When ScSb (Fm-3m) at ambient pressure is measured, the volume is 25.14 Å³/atom (diffraction). When hexagonal scandium monoantimonide (ScSb) (P6₃/mmc, hexagonal) (P = 1 GPa) is calculated with PET-OMat-S (machine-learned potential), the atomic volume is 25.8 Å^3/atom. We ran r²SCAN on Zr2GeTiO8 (I-4) and found that its atomic volume is 10.6 Å^3/atom. When orthorhombic CuNiRhHf (Pmmm, orthorhombic) is calculated with OFR2, the atomic volume is 13.6 Å^3/atom. We ran PBEsol on orthorhombic GaRuTi (Imma, orthorhombic) and found that its atomic volume is 14.9 Å^3/atom. When monoclinic PbLi₂GeS₃Se (Cm, monoclinic) (biaxially strained by -2% in the (010) plane) is calculated with LDA, the atomic volume is 20.1 Å^3/atom. When trigonal WSc₂Ba₃O₉ (P3̄m1, trigonal) is calculated with PET-OMat-S+D3(BJ) (machine-learned potential), the atomic volume is 14.2 Å^3/atom. We ran r²SCAN on double perovskite La₂MgGeO₆ (uniaxially strained by +1% along [112̄0]) and found that its atomic volume is 11.8 Å^3/atom. When tetragonal Zn₂STe (P4̄m2, tetragonal) (uniaxially strained by -1.6% along [001]) is calculated with LDA, the atomic volume is 22.6 Å^3/atom. As measured, NbC (Fm-3m) has a volume of 11.16 Å³/atom (diffraction). We ran HSEsol on orthorhombic niobium(IV) carbide (NbC) (Cmcm, orthorhombic) and found that its atomic volume is 11.9 Å^3/atom. We ran PET-OMAD-S (machine-learned potential) on triclinic SnCdAgCuSSe₃ (P1, triclinic) and found that its atomic volume is 24.6 Å^3/atom. We ran rSCAN on tetragonal K₅PS (P4/mmm, tetragonal) and found that its atomic volume is 31.9 Å^3/atom. We ran WC on hexagonal AlAuHf (P6̄m2, hexagonal) and found that its atomic volume is 17.8 Å^3/atom.